Calculated properties

NiGa2O4 (Imma) was studied in r²SCAN+U, where its largest site-resolved magnetic moment equals 1.68 μB and its saturation magnetization equals 0.00 T.
monoclinic WNb$_{11}$LaO$_{29}$ (Cm, No. 8) was studied in r2SCAN (remark: the magnetic order is undecided), where its largest site-resolved magnetic moment equals 0.20 μB, its saturation magnetization equals 0.01 T, its abs(P(E$_F$)) equals 12 % and its energetic preference for ferromagnetism over the lowest-lying alternative ordering equals -3 meV per magnetic atom.
Within r²SCAN+U, calcite-type ferric borate is found to have a largest site-resolved magnetic moment of 4.05 μB, a saturation magnetization of 0.00 T and an energetic preference for ferromagnetism over the lowest-lying alternative ordering of -111 meV per magnetic atom. Experimentally, it has an ordered moment of 4.7 μB (for Fe, 77 K) and a saturation magnetisation of 0.0115 T (300 K, weak net magnetisation of antiferromagnet).
monoclinic FeNiLi$_2$O$_4$ (P2/m, No. 10) was studied in r²SCAN+U (remark: the magnetic order is undecided), where its largest site-resolved magnetic moment equals 3.94 μB, its saturation magnetization equals 0.99 T, its abs(P(E$_F$)) equals 100 % and its energetic preference for ferromagnetism over the lowest-lying alternative ordering equals 3 meV per magnetic atom.
Within r2SCAN, Ba2TaO4 (Pnma) (remark: the magnetic order is undecided) is found to have a largest site-resolved magnetic moment of 0.05 μB, a saturation magnetization of 0.09 T and an abs(P(E$_F$)) of 30 %.
Within r2SCAN, hexagonal Ti$_6$AlN$_4$ (P6$_3$/mmc, No. 194) (remark: the magnetic order is undecided) is found to have a largest site-resolved magnetic moment of 0.13 μB, a saturation magnetization of 0.05 T, an abs(P(E$_F$)) of 8 % and an energetic preference for ferromagnetism over the lowest-lying alternative ordering of 1 meV per magnetic atom.
trigonal Mn$_2$HF$_3$ (P$\bar{3}$m1, No. 164) was studied in r²SCAN+U, where its largest site-resolved magnetic moment equals 4.27 μB, its saturation magnetization equals 0.00 T and its energetic preference for ferromagnetism over the lowest-lying alternative ordering equals -37 meV per magnetic atom.
cubic FeMnTi$_2$ (Fm$\bar{3}$m, No. 225) was studied in r2SCAN (remark: the magnetic order is undecided), where its largest site-resolved magnetic moment equals 2.65 μB, its saturation magnetization equals 0.40 T and its abs(P(E$_F$)) equals 46 %.
monoclinic Tc$_2$CaGe$_2$ (C2/m, No. 12) was studied in r2SCAN, where its largest site-resolved magnetic moment equals 0.45 μB, its saturation magnetization equals 0.00 T and its abs(P(E$_F$)) equals 0.00 %.
CoFe3S4 (I-42m) was studied in r2SCAN, where its largest site-resolved magnetic moment equals 3.16 μB, its saturation magnetization equals 0.08 T and its abs(P(E$_F$)) equals 16 %.
Within r2SCAN, ErCo2B2C (I4/mmm) (remark: 4f moments left out) is found to have a largest site-resolved magnetic moment of 1.00 μB, a saturation magnetization of 0.00 T, an abs(P(E$_F$)) of 0.00 % and an energetic preference for ferromagnetism over the lowest-lying alternative ordering of -32 meV per magnetic atom. Experimentally, it has a saturation moment per atom of 1.167 μB (polycrystal, in a saturating field, 1.4 K, high-field magnetization).
trigonal Th$_2$PbO$_2$ (P$\bar{3}$m1, No. 164) was studied in r2SCAN (remark: the magnetic order is undecided), where its largest site-resolved magnetic moment equals 0.09 μB, its saturation magnetization equals 0.09 T and its abs(P(E$_F$)) equals 5 %.
monoclinic VLi$_2$O$_3$ (C2/m, No. 12) was studied in r²SCAN+U, where its largest site-resolved magnetic moment equals 0.71 μB, its saturation magnetization equals 0.00 T and its energetic preference for ferromagnetism over the lowest-lying alternative ordering equals -11 meV per magnetic atom.
Within r²SCAN+U, triclinic Mn$_7$Co$_3$O$_{11}$ (P1, No. 1) is found to have a largest site-resolved magnetic moment of 4.17 μB, a saturation magnetization of 0.10 T and an energetic preference for ferromagnetism over the lowest-lying alternative ordering of -50 meV per magnetic atom.
BeNiO2 (P3m1) was studied in r²SCAN+U, where its largest site-resolved magnetic moment equals 1.62 μB, its saturation magnetization equals 0.00 T and its energetic preference for ferromagnetism over the lowest-lying alternative ordering equals -4 meV per magnetic atom.
MgV2F6 (C2/m) was studied in r2SCAN, where its largest site-resolved magnetic moment equals 2.25 μB, its saturation magnetization equals 0.00 T and its energetic preference for ferromagnetism over the lowest-lying alternative ordering equals -26 meV per magnetic atom.
tetragonal RuVLiSi (P4/nmm, No. 129) was studied in r2SCAN, where its largest site-resolved magnetic moment equals 1.80 μB, its saturation magnetization equals 0.00 T and its energetic preference for ferromagnetism over the lowest-lying alternative ordering equals -202 meV per magnetic atom.
Within r2SCAN, Nb2O3F3 (C2/c) (remark: the magnetic order is undecided) is found to have a largest site-resolved magnetic moment of 0.20 μB, a saturation magnetization of 0.08 T, an abs(P(E$_F$)) of 28 % and an energetic preference for ferromagnetism over the lowest-lying alternative ordering of 2 meV per magnetic atom.
rhombohedral dinickel trioxide (R$\bar{3}$c, No. 167) was studied in r²SCAN+U, where its largest site-resolved magnetic moment equals 1.17 μB, its saturation magnetization equals 0.51 T and its abs(P(E$_F$)) equals 100 %.
Within r²SCANh, orthorhombic TiGeWO$_6$ (Cmmm, No. 65) is found to have a largest site-resolved magnetic moment of 0.33 μB, a saturation magnetization of 0.00 T and an energetic preference for ferromagnetism over the lowest-lying alternative ordering of -7 meV per magnetic atom.
orthorhombic Al$_3$Mn$_4$As$_3$TeSe$_3$ (Pmn2$_1$, No. 31) was studied in r²SCAN+U, where its largest site-resolved magnetic moment equals 4.38 μB, its saturation magnetization equals 0.00 T and its energetic preference for ferromagnetism over the lowest-lying alternative ordering equals -67 meV per magnetic atom.
triclinic Ba$_2$Mn$_2$TiSi$_2$O$_{13}$P (P$\bar{1}$, No. 2) was studied in r²SCAN+U (remark: the magnetic order is undecided), where its largest site-resolved magnetic moment equals 4.06 μB, its saturation magnetization equals 0.38 T and its energetic preference for ferromagnetism over the lowest-lying alternative ordering equals 0.0 meV per magnetic atom.
Within r²SCAN+U, Mg2NiO3 (P63/mmc) is found to have a largest site-resolved magnetic moment of 1.67 μB, a saturation magnetization of 0.00 T and an energetic preference for ferromagnetism over the lowest-lying alternative ordering of -41 meV per magnetic atom.
rhombohedral Al$_2$YbBa$_2$O$_6$ (R$\bar{3}$m, No. 166) was studied in r2SCAN (remark: the magnetic order is undecided), where its largest site-resolved magnetic moment equals 0.18 μB, its saturation magnetization equals 0.00 T and its energetic preference for ferromagnetism over the lowest-lying alternative ordering equals 2 meV per magnetic atom.